Simulation summary

Crystal & Symmetry & Case & Method & Remark & Result & experiment \\
\hline
matlockite (PbFCl) & - & (100) slab, film thickness 8.0 Å & SevenNet-0 (machine-learned potential) & - & surface energy γ 0.20 J/m² & - \\
rhombohedral NbTaLiNaO$_6$ & R3 & - & SevenNet-l3i5 (machine-learned potential) & - & enthalpy of formation -2.55 eV/atom & - \\
trigonal NaS & P31m & neutral Na-site vacancy ($\mathrm{V_{Na}}$) (site 2 of 2), supercell size: 36 atoms & GGA-PBE & - & mean outward relaxation of the nearest neighbours around the defect 0.123 angstrom; maximum change in position of a host atom 0.189 angstrom & - \\
Si4Ge3C & Pm & - & GGA-PBE & - & density 3.787 g/cm3; average nearest-neighbour interatomic distance 2.204 angstrom; a 6.484 angstrom; lattice parameter b 3.735 angstrom; unit cell dimension c 6.565 angstrom; angle β between the conventional lattice vectors a and c 109.3 ° & - \\
CdAl2S4 & I41/amd & In substituting for Cd, 1 in 4 & LAK & doubtful: it includes the strain energy of another functional's geometry & substitution energy E$_{sub}$ 1.58 eV & - \\
monoclinic SnTi$_2$ZrS$_8$ & Pm & atomically thin sheet, 2 layers thick & PBE+D3(BJ) & - & calculated smallest valence-to-conduction band gap at the same k-point 0.497 eV & - \\
Sn3Ge6Si & Cm & neutral Sn vacancy (site 2 of 3), 30-atom cell, from the pure elements & GGA-PBE & - & formation enthalpy 1.79 eV & - \\
orthorhombic TaVCaSrO$_6$ & Pmmm & - & PET-OMat-S (machine-learned potential) & - & atomic volume 12.8 Å^3/atom & - \\
tetragonal SnSiO$_4$ (100) & I-4 & film thickness 5.3 Å & r2SCAN+D3(BJ) & doubtful: it includes the strain energy of another functional's geometry & surface energy γ 0.70 J/m² & - \\
HfZr3CN3 & I4mm & - & GGA-PBE & doubtful: it includes the strain energy of another functional's geometry & enthalpy of formation -1.58 eV/atom & - \\
cubic BAs (110) & F-43m & film thickness 6.8 Å & GGA-PBEsol & - & surface energy γ 1.68 J/m² & - \\
hcp Hf & P63/mmc & - & GGA-PBEsol & - & a 3.162 angstrom; unit cell dimension c 4.996 angstrom & a = 3.188, c = 5.042 Å (α, hcp, 273 K) \\
wurtzite BP (10-10) & - & film thickness 13.8 Å & LDA & - & VBM depth below vacuum 5.16 eV & - \\
trigonal SiGe (11-20) & P-3m1 & 4.0 Å film with H-terminated surfaces & HSE & - & electron affinity (EA) 2.53 eV & - \\
Cd3S2Se & Cm & neutral Cd vacancy (site 5 of 6), 36-atom cell & r²SCAN & doubtful: the moment doesn't fit the electron count, so bands are partly filled on this k-mesh & total magnetic moment per cell 1.009 μB; largest atomic spin magnetic moment 0.178 μB & - \\
cubic Co & Fm-3m & - & MEAM (force field) & - & atomic volume 11.1 Å^3/atom & volume 11.17 Å³/atom (diffraction) \\
orthorhombic NiIrGeSi & Pmc2$_1$ & - & rev-vdW-DF2 & doubtful: it includes the strain energy of another functional's geometry & enthalpy of formation -0.46 eV/atom & - \\
CdMgI$_4$ & - & neutral I-site vacancy ($\mathrm{V_{I}}$) (next to 2 Cd and 1 Mg) in a sheet, supercell size: 36 atoms & GGA-PBEsol & - & calculated largest eigenvalue gap in the neighborhood of the Fermi level 2.326 eV; calculated HOMO-LUMO gap 0.000 eV & - \\
monoclinic ZnGeCl$_6$ & C2 & atomically thin sheet, 2 layers thick & rev-vdW-DF2 & - & cleaving energy 0.21 J/m² & - \\
monoclinic MoW$_2$Ge$_2$Si$_4$ & Cm & Ga substitutional on Si ($\mathrm{Ga_{Si}}$) (next to 2 Ge, 3 Mo, 3 Si and 2 W), on 1 of 12 sublattice sites & r²SCAN & - & average DOS within approximately ±0.4 eV of the Fermi level 0.174 states/eV per atom & - \\
trigonal MoTiS$_2$Se$_2$ & P3m1 & neutral Mo-site vacancy ($\mathrm{V_{Mo}}$) (next to 3 S and 3 Se), supercell size: 36 atoms & GFN1-xTB (tight binding) & doubtful: it relaxed to a cell whose proportions differ from the given one's by over 8% & average DOS within approximately ±0.4 eV of the Fermi level 0.691 states/eV per atom & - \\
monoclinic AgNaH$_2$O$_2$ & C2 & - & MACE-MPA-0 (machine-learned potential) & doubtful: it relaxed to a cell whose proportions differ from the given one's by over 8% & atomic volume 12.9 Å^3/atom & - \\
Li2CaTa2O7 & I4/mmm & - & MACE-MPA-0 (machine-learned potential) & - & atomic volume 12.2 Å^3/atom & - \\
SrCuSb & P63/mmc & (11-20) surface, 6.7 Å film & MACE-MPA-0 (machine-learned potential) & - & surface energy γ 0.78 J/m² & - \\
HfSeTe & P3m1 & sheet, 1 layer & r2SCAN+D3(BJ) & - & cleaving energy 0.33 J/m² & - \\
orthorhombic Ti$_3$ZrSi$_4$ & Cmc2$_1$ & Ni substitutional on Si ($\mathrm{Ni_{Si}}$) (site 3 of 3), on 1 of 16 sublattice sites & PET-OMat-S (machine-learned potential) & - & substitution energy E$_{sub}$ 0.65 eV & - \\
LaTe & - & (001) film, about 10 Å thick, with Ce for the outermost La & GGA-PBE & - & average nearest-neighbour interatomic distance 3.144 angstrom; vertical height h between the lowest and highest atoms 6.779 angstrom; shortest interatomic distance between a substituted site and the remainder of the film 3.034 angstrom & - \\
3R-MoTe2 & R3m & sheet, 1 layer & PBE+D2 & - & electron affinity (EA) 3.70 eV & MoTe2 (P63/mmc): electron affinity 4.14 eV (film, 5.6 nm, UPS valence edge combined with the Tauc gap) \\
tetragonal Mn$_2$Sb (100) & P4/nmm & film thickness 9.7 Å & PET-OMat-S (machine-learned potential) & not the ground state & surface energy γ 1.07 J/m² & - \\
ZrTiAs2 & P-6m2 & P substituting for As (next to 6 Zr), 1 in 16 & PET-OMAD-S (machine-learned potential) & - & substitution energy E$_{sub}$ -0.27 eV & - \\
beta-SnF2 & P212121 & (001) surface, 12.3 Å film & GGA-PBEsol & - & electron affinity (EA) 2.25 eV & - \\
LiGaO2 & P4/mmm & (110) surface, 6.4 Å film & r²SCAN & - & VBM depth below vacuum 5.87 eV & - \\